TiSb2 in I4/mcm | r2SCAN+D4 | volume per atom 21 Å^3/atom; vs measured: volume 21.42 Å³/atom (293 K, diffraction)
NiSi$_{2}$S$_{5}$ in Pmma, orthorhombic | r2SCAN+rVV10 | volume per atom 20 Å^3/atom
NaTiHg in Pmm2 | DFT-r2SCAN | volume per atom 23 Å^3/atom
NiB in Cmcm | DFT-r2SCAN | volume per atom 8 Å^3/atom; vs measured: volume 8.02 Å³/atom (diffraction)
ZnFeAl$_{2}$Te$_{6}$ in P1, triclinic | r2SCAN+rVV10 | volume per atom 28 Å^3/atom
WGaSi in P4/nmm, tetragonal | DFT-r2SCAN | volume per atom 15 Å^3/atom
CaSiAs$_{2}$S$_{6}$ in P$\bar{1}$, triclinic, spin-paired calculation | DFT-r2SCAN | volume per atom 26 Å^3/atom
Ra3SrSi2O8 in P-3m1 | DFT-r2SCAN | volume per atom 17 Å^3/atom
Sr$_{2}$LaAlO$_{5}$ in Pbcm, orthorhombic | DFT-r2SCAN | volume per atom 14 Å^3/atom
VCo$_{3}$P$_{3}$ in Pbam, orthorhombic, spin-paired calculation | r2SCAN+rVV10 | volume per atom 12 Å^3/atom
Fe$_{2}$AlB$_{2}$ in Cmmm, orthorhombic | DFT-PBEsol | volume per atom 9 Å^3/atom; vs measured: volume 9.28 Å³/atom (diffraction)
Mg$_{2}$Ta$_{8}$V$_{3}$Be$_{36}$C$_{30}$ in P4/mmm, tetragonal | DFT-r2SCAN | volume per atom 8 Å^3/atom